tetragonal perovskite SrRuO$_{3}$ (No. 140) | HSE06 hybrid DFT | mean atomic volume: 11.9 A^3/atom; vs experiment: SrRuO3 (Pnma): volume = 12.08 Å³/atom (diffraction)
ordered K$_{0.5}$Rb$_{0.5}$HF$_{2}$ (No. 97), at p = 8 GPa | HSE06 hybrid DFT | calculated electronic band gap: 9.85 eV